Calculated properties

Q: What does PET-OMat-S (machine-learned potential) give for Na3VH6 (sodium vanadium hydride) (R-3, No. 148)?
A: The enthalpy of formation is -0.09 eV atom⁻¹.

Task: estimate the optB86b-vdW result for BaSrF2 (barium strontium fluoride) (R-3m, No. 166) (-1.5% (0001) biaxial strain).
Answer: density of states within about 0.2 eV of the Fermi energy 0.307 states/eV per atom, mean Fermi velocity ⟨vF⟩ 2.467 10⁵ m/s, total energy per atom referenced to zero strain 3.123 meV/atom and mean in-plane stress σ∥ (positive = tensile) -1.090 GPa

Q: What does MACE-MPA-0 (machine-learned potential) give for Sr2AuO4 (strontium gold oxide) (I4/mmm, No. 139)?
A: The wavenumber of the lowest-lying optical phonon at the Brillouin zone centre (negative if imaginary) is 55.48 cm-1.

Task: estimate the PET-OMat-S (machine-learned potential) result for Cd3HgSe4 (cadmium mercury selenide) (R3m, No. 160).
Answer: V/N 30.1 Å3/atom

Task: estimate the DFT-r2SCAN result for MnCd3O4 (Pmmm) (remark: not the ground state).
Answer: density of states within about 0.2 eV of the Fermi energy 0.111 states/eV per atom, spin polarization around the Fermi energy 89.96 % and maximum local spin moment 4.409 Bohr magnetons

Q: What does SevenNet-l3i5 (machine-learned potential) give for CuAl2-type Ta2Ni (I4/mcm) (+2% biaxial strain in the (100) plane)?
A: The wavenumber of the lowest-lying optical phonon at the Brillouin zone centre (negative if imaginary) is 79.76 cm-1.

Q: What does HSE06+D3(BJ) give for black elemental phosphorus (Cmce, No. 64) (applied [100]–[001] shear of +3%) (remark: without LO-TO splitting)?
A: The maximum zone-center phonon frequency (no LO-TO splitting) is 498 cm-1.
When unstrained P (orthorhombic A17 black phosphorus, Cmce) is measured, the highest zone-centre phonon is 467 cm⁻¹ (Raman).

Task: estimate the LDA (VWN) result for CuZn2Ga intermetallic (Pmm2, No. 25).
Answer: theoretical band-gap energy 0.00 eV

Q: What does DFT-r2SCAN give for BiSbS2O2 (Cmcm)?
A: The V/N is 18.3 Å3/atom.

Task: estimate the DFT-PBEsol result for Mo2InC (R3m) (remark: without LO-TO splitting).
Answer: maximum zone-center phonon frequency (no LO-TO splitting) 617 cm-1

Q: What does DFT-r2SCAN give for Mg2ZnS3 (P63/mcm)?
A: The V/N is 18.7 Å3/atom.

Task: estimate the DFT-r2SCAN result for MgAg2GeO4 (I-4).
Answer: V/N 13.7 Å3/atom

Q: What does DFT-PBEsol give for AlGa3SeTe3S2 (Cm, No. 8)?
A: The density of states within about 0.4 eV of the Fermi energy is 0.092 states/eV per atom and the ΔH_mix relative to Ga3AlSeTe5 (Cm) and Ga3AlSeS5 (Cm) is 49.11 meV/atom.

Q: What does HSE12s give for MgPtPd2 intermetallic (P4/mmm, No. 123) (-2% (001) biaxial strain)?
A: The theoretical band-gap energy is 0.00 eV.

Q: What does optB88-vdW give for silver tetrathiophosphate (Ag3PS4) (Pmn21, No. 31) (-1% (100) biaxial strain)?
A: The theoretical band-gap energy is 1.10 eV.
Experimentally, unstrained Ag3PS4 (Pmn21) has a band gap of 2.43 eV (powder, diffuse reflectance).

Q: What does HISS give for BeK2RbCsAs2 (R3m, No. 160)?
A: The V/N is 38.1 Å3/atom.

Q: What does DFT (LDA) give for MgZn3Se4 (magnesium zinc selenide) (P3m1, No. 156) (at the lattice parameters of MgZn3S4)?
A: The theoretical smallest valence-to-conduction band gap at the same k-point is 1.967 eV.

Task: estimate the PET-OMat-S (machine-learned potential) result for ZrRhAs (zirconium rhodium arsenide) (F-43m, No. 216).
Answer: enthalpy of formation -1.01 eV atom⁻¹

Q: What does DFT-r2SCAN give for Hg4Se3Te (P3m1, No. 156)?
A: The wavenumber of the lowest-lying optical phonon at the Brillouin zone centre (negative if imaginary) is 15.78 cm-1.

Task: estimate the DFT-r2SCAN result for GaKGeSeS3 (P1, No. 1).
Answer: static dielectric constant 7.6

Task: estimate the PET-OMAD-S (machine-learned potential) result for CuY2ScN (P4/mmm).
Answer: arithmetic mean of the Voigt and Reuss shear moduli 55.69 GPa, polycrystalline Young's modulus (Hill) 138.6 GPa, elastic constant C11 158.7 GPa, elastic constant C12 45.77 GPa, elastic constant C13 51.34 GPa and elastic constant C33 205.9 GPa

Task: estimate the EAM (force field) result for MoSi2-type Au2Al (I4/mmm) (+2% biaxial strain in the (110) plane) (remark: without LO-TO splitting).
Answer: maximum zone-center phonon frequency (no LO-TO splitting) 214 cm-1

Q: What does MACE-MPA-0 (machine-learned potential) give for Mn2CoAl3 (P4/mmm)?
A: The elastic constant C44 is 129.6 GPa, the Poisson's ratio (Hill) is 0.248, the polycrystalline P-wave velocity is 6.777 km s⁻¹, the vt (polycrystal) is 3.922 km s⁻¹ and the Debye temperature (elastic) is 555.7 K.

Q: What does rVV10+SOC give for HfBa2S2Se2 (I4/mmm, No. 139)?
A: The V/N is 29.2 Å3/atom.